Simulation summary

When orthorhombic LaTaO₄ ((010) biaxial strain, ε = -3.6%) is calculated with DFT-r2SCAN, the volume is 13.2 Å³/atom. As measured, unstrained LaTaO4 (Cmc21) has a volume of 13.72 Å³/atom (diffraction). We ran vdW-DF3-opt1 on Ca3CdO4 (Pm-3m) and found that its transverse speed of sound in a polycrystal is 4.033 km/s and its elastic Debye temperature is 561.6 K. When rhombohedral Al₂B₃N₅ (R3m) ((0001) biaxial strain, ε = -2.25%) is calculated with DFT-PBEsol, the lowest optical phonon at the zone centre (negative if imaginary) is 125.0 cm⁻¹, the mean lattice thermal conductivity at 300 K is 127.9 W/(m K), the lattice thermal conductivity across the c axis at 300 K is 166.2 W/(m K) and the mean lattice thermal conductivity at 300 K with a single isotope of each element is 136.3 W/(m K). We ran HSEsol on orthorhombic CdS (Cmc2₁) and found that its calculated band gap is 2.10 eV. In experiments on CdS (hexagonal (greenockite)), the band gap is 2.42 eV (direct). We ran SevenNet-l3i5 (machine-learned potential) on hexagonal AuIrO₂ (P6₃/mmc) and found that its energy of formation is -0.24 eV/atom. We ran MACE-MPA-0 (machine-learned potential) on orthorhombic Mo₃Cu (Immm) and found that its volume is 14.9 Å³/atom. When tetragonal Sr₂Ca₂SbBiO (I4mm) (+2% [001] uniaxial strain) is calculated with DD-r²SCANH, the calculated smallest direct gap is 1.884 eV. We ran PET-OMAD-S (machine-learned potential) on hexagonal NaPd₃B (P6/mmm) (remark: without LO-TO splitting) and found that its top optical phonon is 609 cm-1. When orthorhombic GaO (Immm) ((001) biaxial strain, ε = +4.5%) is calculated with DFT-HSE06, the calculated smallest direct gap is 2.432 eV. When zincblende CdSe ((111) biaxial strain, ε = +1.5%) is calculated with SevenNet-0 (machine-learned potential), the volume is 30.4 Å³/atom. Measurements on unstrained CdSe (P63mc) find a volume of 28.05 Å³/atom (diffraction). When monoclinic Cu₂HgSiSeS₃ (Cm) is calculated with DFT-r2SCAN, the highest zone-centre vibration of the computed cell is 492.0 cm⁻¹ and the energy of mixing from Cu2HgSiS4 and Cu2HgSiSe4 in the I-42m structure is 3.699 meV/atom. We ran SevenNet-l3i5 (machine-learned potential) on monoclinic RbK₂TlCl₄ (P2/m) (remark: without LO-TO splitting) and found that its top optical phonon is 143 cm-1.